{"formula": "ilmenite-type CdSnO₃", "case": "(112̄0) slab, thickness t = 5.5 Å", "xc": "PBEsol", "electron affinity [eV]": 5.3}
{"formula": "tetragonal Bi₂O₂Se", "sg": "#139", "case": "(101) slab, thickness t = 7.4 Å", "xc": "r2SCAN", "electron affinity [eV]": 2.8}
{"formula": "GaAl4Sb5", "sg": "Imm2", "case": "(100) surface, 8.7 Å film", "xc": "LDA", "electron affinity [eV]": 4.3}
{"formula": "monoclinic HfO₂", "case": "(001) slab, thickness t = 5.2 Å", "xc": "PBEsol", "electron affinity [eV]": 2.8, "measured": "HfO2 (phase not stated): electron affinity = 2.7 eV"}
{"formula": "NaCl-type YbS", "case": "(001) slab, thickness t = 11.3 Å", "xc": "HSEsol", "remark": "4f levels left out", "electron affinity [eV]": 2.8}
{"formula": "orthorhombic InGaP₂", "sg": "#31", "case": "(110) slab, thickness t = 10.7 Å", "xc": "PBE0@PBE", "electron affinity [eV]": 3.0}
{"formula": "rhombohedral BiSbSe₂Te", "sg": "#160", "case": "2D sheet, 2-layer slab", "xc": "PBE+D3(BJ)", "electron affinity [eV]": 4.7}
{"formula": "monoclinic Sb₄SSe₃Te₂", "sg": "#8", "case": "2D sheet, 2-layer slab", "xc": "r2SCAN+rVV10", "remark": "doubtful", "electron affinity [eV]": 5.4}
{"formula": "HfTiO4", "case": "(001) film, about 7 Å thick (on the ordered crystal's own axes)", "xc": "TPSS", "electron affinity [eV]": 4.0}
{"formula": "monoclinic WMoTe₄", "sg": "#8", "case": "2D sheet, 2-layer slab", "xc": "r2SCAN+D3(BJ)", "remark": "doubtful", "electron affinity [eV]": 3.8}
{"formula": "Sc2CSe", "sg": "R3m", "case": "(11-20) surface, 7.6 Å film", "xc": "PBE", "electron affinity [eV]": 2.9}
{"formula": "trigonal Al₂GaB₃N₃P₃", "sg": "#157", "case": "(101̄0) slab, thickness t = 9.6 Å", "xc": "PBE+D3(BJ)", "electron affinity [eV]": 3.6}
{"formula": "TiS₃", "case": "neutral S monovacancy (V_S) (3-fold site) in a sheet, supercell of 32 atoms", "xc": "r2SCAN", "remark": "doubtful", "electron affinity [eV]": 5.2}
{"formula": "monoclinic GeSi₂N₄", "sg": "#11", "case": "(010) slab, thickness t = 5.9 Å", "xc": "PBEsol", "electron affinity [eV]": 4.6}
{"formula": "Bi3SbS2Te4", "sg": "Cm", "case": "sheet, 2 layers", "xc": "r2SCAN+D3(BJ)", "remark": "doubtful", "electron affinity [eV]": 4.3}
{"formula": "PbSnSSe", "sg": "R3m", "case": "(11-20) surface, 6.4 Å film", "xc": "PBE", "electron affinity [eV]": 3.9}
{"formula": "monoclinic Cu₂GeSe₃", "sg": "#9", "case": "(010) slab, thickness t = 11.8 Å", "xc": "SCAN", "electron affinity [eV]": 4.8}
{"formula": "quartz (SiO₂)", "sg": "#154", "case": "(0001) slab, thickness t = 7.3 Å", "xc": "LDA", "electron affinity [eV]": 4.8, "measured": "SiO2 (amorphous): electron affinity = 0.9 eV (300 K, approximate)"}
{"formula": "anatase-type ZrO₂", "case": "(001) slab, thickness t = 8.1 Å", "xc": "HSE06@PBE", "electron affinity [eV]": 1.9, "measured": "ZrO2 (phase not stated): electron affinity = 2.07 eV"}
{"formula": "monoclinic InSe", "sg": "C2/m", "case": "sheet, 1 layer", "xc": "LDA", "electron affinity [eV]": 3.9, "measured": "InSe (layered, R3m): electron affinity = 4.45 eV (few layers)"}
{"formula": "rhombohedral InGaS₂", "sg": "#160", "case": "2D sheet, 4-layer slab", "xc": "rev-vdW-DF2", "remark": "doubtful", "electron affinity [eV]": 4.7}
{"formula": "monoclinic NaInSeTe", "sg": "#12", "case": "(100) slab, thickness t = 12.0 Å", "xc": "HSE06@PBE", "electron affinity [eV]": 3.8}
{"formula": "Hf₃S₄Se₂", "case": "2D sheet", "xc": "WC", "remark": "doubtful", "electron affinity [eV]": 5.0}
{"formula": "α-GeSe", "case": "2D sheet, 2-layer slab", "xc": "PBE0@PBE", "electron affinity [eV]": 3.0, "measured": "GeSe (Pnma): electron affinity = 4.27 eV (ionisation energy less the band gap)"}
{"formula": "GeSiO4", "sg": "P-421m", "case": "(100) surface, 4.4 Å film", "xc": "PBE", "electron affinity [eV]": 4.2}
{"formula": "monoclinic Bi₄Sb₂Te₉", "sg": "#12", "case": "2D sheet, 1 layer thick", "xc": "PBE+D3(BJ)", "electron affinity [eV]": 4.3}
{"formula": "orthorhombic Li₂HOI", "sg": "#62", "case": "(001) slab, thickness t = 6.5 Å", "xc": "PW91", "electron affinity [eV]": 2.1}
{"formula": "Si2N2O", "sg": "Cmc21", "case": "(010) surface, 5.5 Å film", "xc": "r2SCAN", "electron affinity [eV]": 3.5}
{"formula": "monoclinic BiSbS₃", "sg": "#11", "case": "2D sheet, 2-layer slab", "xc": "optB88-vdW", "electron affinity [eV]": 5.5}
{"formula": "rhombohedral Bi₂S₃", "sg": "#166", "case": "2D sheet, 1 layer thick", "xc": "LDA", "electron affinity [eV]": 5.6}
{"formula": "monoclinic KHS", "sg": "#11", "case": "(010) slab, thickness t = 9.7 Å", "xc": "HSE06", "electron affinity [eV]": 1.5}
{"formula": "Bi₂Sb₂SeS₅", "case": "2D sheet", "xc": "r2SCAN+D3(BJ)", "remark": "doubtful", "electron affinity [eV]": 5.2}